Computed values

Within PBE, Al1 Ga1 In2 O6 [R3] is found to have a shear modulus (Hill average) of 76.63 GPa, a Young's modulus (Hill average) of 201.0 GPa, a highest zone-centre vibration of the computed cell of 625.9 cm⁻¹, an energy of mixing from InAlO3 and InGaO3 in the R32 structure of -1.175 meV/atom, a Poisson's ratio (Hill average) of 0.312 and a longitudinal speed of sound in a polycrystal of 6.707 km/s. Within LDA, a (100)-oriented surface of HfO2 (hafnium oxide) [P42/nmc] (5.4 Å thin film) (remark: doubtful: it includes the strain energy of another functional's geometry) is found to have a surface energy of 2.26 J/m2. Within PBE, Heusler Ni2MnIn (110) (8.4 Å thin film) is found to have a magnetic moment of 1.09 μB/atom. Al1 Ga1 N1 P1 (010) [Cm] (3.5 Å thin film) was studied in HSE06@PBE, where its electron affinity equals 2.80 eV. Sn2SiGeO8 [Immm] was studied in LDA, where its hole mass (harmonic mean over directions) equals 1.300 m_e, its energy of mixing from SnGeO4 and SnSiO4 in the Cmmm structure equals 3.114 meV/atom and its highest zone-centre vibration of the computed cell equals 816.1 cm⁻¹. Within SevenNet-l3i5 (machine-learned potential), Co1 P1 Re1 (010) [Pnma] (5.6 Å thin film) is found to have a surface energy of 1.75 J/m2. When Fe (δ, Im-3m) is measured, the mean surface energy is 1.91 J/m² (at melting point, in argon, zero creep). Within EAM (force field), the (110) surface of bcc Fe [Im-3m] (12.0 Å film) is found to have a surface energy of 1.65 J/m2. orthorhombic magnesium silicon nitride (100) (7.9 Å thin film) was studied in PBE, where its electron affinity equals 2.36 eV. In experiments on bulk ZnSiP2 (I-42d), the band gap is 2.13 eV (77 K, pseudodirect or indirect, weak, E perpendicular to c, possibly defect-related, absorption). The (110) surface of chalcopyrite ZnSiP2 [I-42d] (3.8 Å film) was studied in PBEsol, where its computed band gap equals 1.49 eV. Within r²SCAN+SOC, neutral hydrogen at an interstitial site (H_{i}) in ordered Ta0.5Nb0.5C [R-3m] (calculated in a cell of 28 atoms) is found to have a density of states within about 0.4 eV of the Fermi level of 0.297 states/eV per atom. Ge1 Sb1 Sc1 Se4 [R3m] was studied in PBE+D3(BJ), where its volume equals 23.6 Å³/atom. When PtSi (Pnma) is measured, the volume is 14.79 Å³/atom (diffraction). orthorhombic platinum silicide was studied in PET-OMat-S (machine-learned potential), where its volume equals 15.3 Å³/atom. A freestanding sheet of S1 Se1 Sn1 [Cm] (2L) was studied in vdW-DF (remark: doubtful), where its electron affinity equals 5.20 eV. Within PBEsol, CuAu-ordered Al0.5Ga0.5N [P-4m2] (remark: doubtful: it includes the strain energy of another functional's geometry) is found to have an energy of mixing from GaN and AlN in the F-43m structure of 1.767 meV/atom. Within PBEsol, SnSi2 [Cm] is found to have a computed band gap of 0.21 eV. Within SevenNet-0 (machine-learned potential), a neutral aluminum vacancy defect (Vac_{Al}) in zinc-blende aluminum arsenide [F-43m] (Al-rich case, periodic cell with 32 atoms) is found to have a formation energy of 2.30 eV. Within LDA, In1 Ni2 Sb1 (100) [Pmn21] (5.7 Å thin film) (remark: doubtful: it includes the strain energy of another functional's geometry) is found to have a surface energy of 1.45 J/m2. A (001)-oriented surface of TaSi2 (tantalum disilicide) [Fddd] (13.0 Å thin film) was studied in PBEsol (remark: doubtful: it includes the strain energy of another functional's geometry), where its surface energy equals 2.51 J/m2. Within r²SCAN, Mg1 S3 Te3 Zn5 [P31m] is found to have a volume of 24.6 Å³/atom. Within PET-OMat-S+D3(BJ) (machine-learned potential), Ga2AlAsSb2 [Imm2] is found to have an elastic Debye temperature of 279.5 K. Within PBEsol, In1 N3 Sc1 Y1 (110) [I4mm] (9.5 Å thin film) is found to have an electron affinity of 3.10 eV. Li substituting for Ba in cubic BaZrO3 [Pm-3m] (1 in 7) was studied in MACE-MPA-0 (machine-learned potential), where its substitution energy equals 3.70 eV. Within r²SCAN, Fe3 Sn1 [Fm-3m] (remark: doubtful: it includes the strain energy of another functional's geometry) is found to have a formation energy of 0.16 eV/atom. Within PBE, Hf2SnSiO8 [P-1] is found to have a formation energy of -2.59 eV/atom. L10 NiPd [P4/mmm] was studied in PET-OMat-S (machine-learned potential), where its elastic constant C44 equals 102.8 GPa, its Poisson's ratio (Hill average) equals 0.333, its longitudinal speed of sound in a polycrystal equals 5.025 km/s, its transverse speed of sound in a polycrystal equals 2.513 km/s and its elastic Debye temperature equals 355.4 K. Within PBE+D3(BJ), a sheet of VSSe [P3m1] (1 layer) (remark: doubtful) is found to have a work function of 5.44 eV. Ta4SeS [P4mm] was studied in PBEsol, where its density of states within about 0.4 eV of the Fermi level equals 0.528 states/eV per atom. Measurements on Si0.5Ge0.5 (alloy, amorphous) find an optical gap of 1.45 eV (film, hydrogenated a-Si,Ge:H, about 50 at.% Ge, glow discharge, Tauc plot). Within PBEsol, neutral lithium at an interstitial site (Li_{i}) in ordered Si0.5Ge0.5 [P1] (calculated in a cell of 32 atoms) is found to have a computed widest gap near the Fermi level of 0.420 eV and a computed gap between filled and empty levels of 0.000 eV. A sheet of InGaTe2 [Pm] (1 layer) was studied in HSE06, where its electron affinity equals 3.60 eV. Within PET-MAD-S 1.6 (machine-learned potential), Al6 As3 P2 Sb1 [Cm] is found to have a transverse speed of sound in a polycrystal of 3.400 km/s and an elastic Debye temperature of 394.6 K. Within PBEsol, the (110) surface of HfTi2N3 [I4/mmm] (4.3 Å film) is found to have a mean distance to the nearest neighbour of 2.076 Å, a distance between the film's outermost nuclei of 2.267 Å and a shortest distance between two atoms of 2.059 Å. Within PBE+D3(BJ), a sheet of Ni2SeTe [P4mm] (2 layers) (remark: doubtful) is found to have a work function of 4.87 eV.